Computed values

In the lab, TiZn3 (Pm-3m) shows a volume of 15.20 Å³/atom (diffraction).
Task: estimate the PBE result for L12 TiZn3 (space group Pm-3m, #221).
Answer: cell volume per atom 15.0 Å³ per atom

Task: estimate the PET-MAD-S 1.6+D3(BJ) (machine-learned potential) result for zirconium silicon selenide (space group P4/nmm, #129).
Answer: elastic constant C44 87.92 GPa, Poisson's ratio from the Hill-averaged bulk and shear moduli 0.213, longitudinal sound velocity v_l (polycrystalline) 5.502 km/s, transverse elastic wave velocity in the polycrystal 3.323 km/s and elastic Debye temperature θ_D 414.6 K